formula & space group & system & method & calculated E$_{g}$ (direct) [eV] & experiment \\
\hline
BaPbF4 & R-3m & on the lattice of SrPbF4 & DFT-LDA & 4.651 & - \\
rhombohedral ordered Ga$_{0.4}$Al$_{0.6}$N & R3m & +3% shear, axes [11$\bar{2}$0] and [1$\bar{1}$00] & DFT-LDA & 2.936 & Ga0.4Al0.6N (alloy, wurtzite, P63mc): band gap = 4.72 eV (film, 295 K, optical transmission) \\
monoclinic In$_{2}$GaAlO$_{6}$ & Cm & +2.25% axial strain in the [010] direction & rSCAN & 2.622 & - \\
t-HfO$_{2}$ & - & - & HSE06 hybrid DFT & 6.500 & HfO2 (phase not stated): smallest direct gap = 5.9 eV \\